DFT results

wurtzite CdSe (P63mc, no. 186) / HSE06@PBE / computed direct band gap: 1.327 eV [lab value: band gap = 1.8 eV (295 K)]
orthorhombic Ba2SiO4 (Pnma, no. 62), pressure: 3 GPa / PBEsol (remark: doubtful) / harmonic mean of the directional hole effective masses: 2.432 mₑ
Ge2VSbTe5 (P3m1, no. 156) / r²SCAN / magnetization M: 0.24 μB per atom
ordered In0.6Al0.4As0.2Sb0.8 (R3m, no. 160) / PBE (remark: doubtful) / average DOS within approximately ±0.2 eV of the Fermi level: 0.035 states/eV per atom
ZnB4Ge (Pmmm, no. 47), pressure: 9 GPa / PBEsol / longest Zn–X distance (X = first-shell neighbor): 2.434 Å / volume change: -5.634 %
Cs2Ge2Cl3Br3 (P4mm) / PET-OMat-S (machine-learned potential) (remark: without LO-TO splitting) / highest phonon wavenumber at q = 0 (without LO–TO splitting): 260 cm-1
NiCoFe (P3m1, no. 156) / MACE-MPA-0 (machine-learned potential) / volume: 11.3 Å³ per atom
ZrTa2WN4 (Cmmm), at 3 GPa / WC / volume: 10.7 Å³ per atom
ordered In0.25Ga0.5Sc0.25N (P-42m, no. 111) / MACE-MPA-0 (machine-learned potential) / volume: 13.4 Å³ per atom
InCuSSe (Pmm2, no. 25), -2.25% uniaxial deformation along [100] / PBEsol / ΔE vs. the undeformed cell: 2.461 meV per atom / uniaxial normal stress (compression negative): -1.481 GPa
ordered In0.5Ga0.5Se (P-6m2, no. 187) / PBE+D3 / E_form: -0.57 eV per atom
AlGa2PAs2 (Imm2, no. 44), +0.5% isotropic strain within the (001) plane / PBE / lattice parameter a: 4.025 Å / lattice parameter b: 12.07 Å / lattice parameter c: 5.633 Å / calculated density: 4.213 g/cm3 / average nearest-neighbour interatomic distance: 2.428 Å / shortest bond length from P to its first coordination sphere: 2.399 Å
Ti2HfPb3O9 (Cmmm, no. 65), pressure: 8 GPa / LDA / harmonic mean of the directional hole effective masses: 0.407 mₑ
CoGe2 (Cmce, no. 64) / PET-MAD-S 1.6 (machine-learned potential) / volume: 14.0 Å³ per atom
ordered Cd0.5Hg0.5Se (Pmn21, no. 31) / PET-MAD-S 1.6 (machine-learned potential) / polycrystalline shear modulus in the Voigt-Reuss-Hill approximation: 14.04 GPa / modulus of elasticity (Hill average): 38.30 GPa / polycrystalline Poisson's ratio ν (Hill average): 0.364 / polycrystalline P-wave velocity: 3.142 km s⁻¹ / polycrystalline shear wave velocity: 1.451 km s⁻¹ / elastic-constant Debye temperature TD: 157.8 K
LuZrNO2 (Pmma) / MACE-MPA-0 (machine-learned potential) / volume: 14.1 Å³ per atom
Ni2CoSi6 (Immm, no. 71) / PBE / E_form: -0.42 eV per atom
ordered Ga0.5Al0.5P0.5Sb0.5 (P3m1, no. 156), +1% isotropic strain within the (0001) plane / PBEsol / lattice parameter a: 4.123 Å / lattice parameter c: 6.736 Å / calculated density: 4.177 g/cm3 / average nearest-neighbour interatomic distance: 2.455 Å / shortest bond length from P to its first coordination sphere: 2.374 Å / longest P–X distance (X = first-shell neighbor): 2.478 Å
NbW3S8 (Pmm2), at 8 GPa / r2SCAN+D3(BJ) / average DOS within approximately ±0.4 eV of the Fermi level: 0.210 states/eV per atom
IrPt2NiSi4 (Pm) / revTPSS (remark: doubtful: it includes the strain energy of another functional's geometry) / E_form: -0.70 eV per atom
MoP2 (C2/m, no. 12) / PBEsol / ⟨d⟩ from the Mo site to its 11 NNs: 2.659 Å
cubic perovskite TiBaO3, [001], [110] shear strain component = +1.2% / PBE / average nearest-neighbour interatomic distance: 2.175 Å / shortest bond length from Ti to its first coordination sphere: 2.011 Å / longest Ti–X distance (X = first-shell neighbor): 2.011 Å
ZrCoSi2 (Pmn21, no. 31) / r2SCAN+rVV10 (remark: doubtful: it includes the strain energy of another functional's geometry) / E_form: -0.63 eV per atom
TiGeO4 (Pnc2, no. 30) / PBE / computed electronic band gap: 2.43 eV
ordered GaP0.25As0.5Sb0.25 (Pm, no. 6) / GFN1-xTB (tight binding) (remark: without LO-TO splitting) / highest phonon wavenumber at q = 0 (without LO–TO splitting): 294 cm-1
ordered W0.5Mo0.5S2 (P-6m2, no. 187), [11-20] axis strained by +3%, remaining dimensions unchanged / GFN1-xTB (tight binding) (remark: doubtful: it relaxed to a cell whose proportions differ from the given one's by over 8%) / computed electronic band gap: 0.64 eV [lab value: unstrained W0.5Mo0.5S2 (alloy, P63/mmc): band gap = 1.4 eV (photoluminescence at ambient conditions)]
TiLaO3 (I4/mcm, no. 140) / r²SCAN / DOS(EF): 0.490 states/eV per atom
wurtz-stannite CdAg2GeS4 / r²SCAN / volume: 23.0 Å³ per atom
HfZrSe4 (Pc), -2% biaxial strain in the (010) plane / PBE / ΔE vs. the undeformed cell: 7.959 meV per atom / mean in-plane stress σ∥ (positive = tensile): -2.663 GPa
ZnLiN (P21/c, no. 14) / PBEsol / ⟨d⟩ from the Zn site to its 3 NNs: 1.977 Å
Al2YTiO6 (P4/mmm, no. 123) / BLYP / computed electronic band gap: 0.00 eV
InAg7O4 (C2/m), at 5 GPa / PBE / computed electronic band gap: 0.00 eV